First-principles data

| crystal | symmetry | theory | result | experiment |
|---|---|---|---|---|
| C2H5N5 | #144 | r2SCAN+rVV10 | V/N 8.5 Å³/atom | volume 8.86 Å³/atom (294 K, diffraction) |
| Sc2Co2Ga3 | C2/m | DFT (r2SCAN) | stiffness coefficient c46 -2.2 GPa | - |
| Mg2Zn15Ga2 | #166 | DFT (r2SCAN) | ΔH_f -0.02 eV atom⁻¹ | - |
| TaNi2Se3 | #11 | r2SCAN+rVV10 | V/N 19.2 Å³/atom | - |